## orthorhombic La₂PtSi₂ [Cmcm]
the RPA on formation and cohesion (on PBEsol's orbitals) results
formation energy by the RPA: -0.93 eV per atom

## ZnTe [P6422]
PBE results
net moment: 0.00 μB per atom

## orthorhombic RbK₂VO₄ [Ccc2]
HSE06 results
theoretical least direct gap: 5.55 eV

## rhombohedral Ni₃Be₄ [R-3]
PBEsol results
volume: 8.6 Å³ per atom

## trigonal YCuTe₂ [P3m1]
r2SCAN results
volume: 28.2 Å³ per atom

## K3MnO3 [P-1]
r2SCAN results
theoretical least direct gap: 1.68 eV

## monoclinic FeS₂O₆F₂ [C2]
r²SCAN+U results
density: 2.84 g/cm³
energy above competing phases: 29 meV/atom

## rhombohedral Lu₃SeSF₅ [R3m]
r2SCAN results
density: 8.47 g/cm³
energy above competing phases: 70 meV/atom
cohesive energy: 5.88 eV/atom

## LiSrLa3MnO8 [Amm2]
r²SCANh results
band gap by r2SCANh: 3.37 eV
excess of the least direct gap over the band gap by r2SCANh: 0.00 eV

## monoclinic wolframite-type copper(II) tungstate [P2/c]
r2SCAN results
volume: 10.9 Å³ per atom
observed: CuWO4 (P-1): volume = 11.10 Å³/atom (diffraction)

## tetragonal vanadium oxyphosphate [P4/nmm]
r²SCAN+U results
net moment: 0.00 μB per atom

## orthorhombic LiCaN [Pnma]
an optimally tuned hybrid results
theoretical band gap: 2.65 eV

## Pd4BiSb12 [P21]
r2SCAN results
net moment: 0.00 μB per atom

## molybdenum(VI) oxide-II
r²SCANh results
volume: 12.9 Å³ per atom
observed: MoO3 (Pnma): volume = 12.68 Å³/atom (293 K, diffraction)

## cubic rubidium hexafluoroniobate [Fm-3m]
r2SCAN results
theoretical least direct gap: 6.31 eV

## tetragonal NiCoMnF₆ [P4₂nm]
r²SCAN+U results
theoretical least direct gap: 3.48 eV

## orthorhombic CsGdZnSe₃ [Cmcm]
r²SCAN+rVV10 results
volume: 30.1 Å³ per atom
observed: volume = 30.14 Å³/atom (153 K, diffraction)

## YCuGe [P63/mmc]
r2SCAN results
density: 6.47 g/cm³
energy above competing phases: 21 meV/atom
cohesive energy: 4.71 eV/atom
states at Fermi level: 0.39 per eV per atom

## triclinic V₂B₂O₅ [P-1]
r²SCAN+U results
largest atomic moment: 2.26 μB
magnetisation: 0.00 T
lead of parallel spins over the best other order: -65 meV per magnetic atom

## orthorhombic yttrium sesquiselenide [Fddd]
HSE06 results
theoretical band gap: 2.07 eV

## triclinic disodium oxalate [P-1], gap: G0W0
the Bethe-Salpeter equation (on r²SCAN's bands, from G0W0's gap) results
theoretical photon energy of the first bright exciton (counted from G0W0's gap): 6.71 eV

## KNaV2O6 [C2]
r²SCAN+U results
energy of formation: -2.39 eV per atom

## Cs2LiBr3 [I-4m2]
r²SCAN+rVV10 results
energy of formation: -1.94 eV per atom

## hexagonal Cs₂Na₂Te [P6₃/mmc]
PBE results
net moment: 0.00 μB per atom

## tetragonal Ac₂SnSe₃ [P-4m2]
HSE06 results
net moment: 0.00 μB per atom

## rhombohedral Sc₃Rh₅In₂ [R-3m]
r2SCAN results
volume: 16.4 Å³ per atom

## monoclinic ordered CoI₁.₅Cl₀.₅ [C2]
HSE06 results
net moment: 0.00 μB per atom

## tetragonal Sc₂ZnSi₂ [P4/mbm]
r2SCAN results
energy of formation: -0.70 eV per atom

## monoclinic BaHfSiO₅ [C2/c], temperature: 1200
PET-MAD corrected by r²SCAN results
mean linear thermal expansion from 300 K to 1200 K in dynamics under a potential corrected by DFT: 11.6 10⁻⁶/K
size of the mean linear thermal expansion from 300 to 1200 K: 11.6 10⁻⁶/K

## tetragonal CuFeF₆ [P4₂nm]
r2SCAN results
density: 4.06 g/cm³
cohesive energy: 3.85 eV/atom

## hexagonal Pa₂NiP₂ [P6₃/mmc]
r2SCAN results
energy of formation: -1.27 eV per atom

## cubic ZnFe₅O₈ [F-43m]
r²SCAN+U results
theoretical band gap: 0.19 eV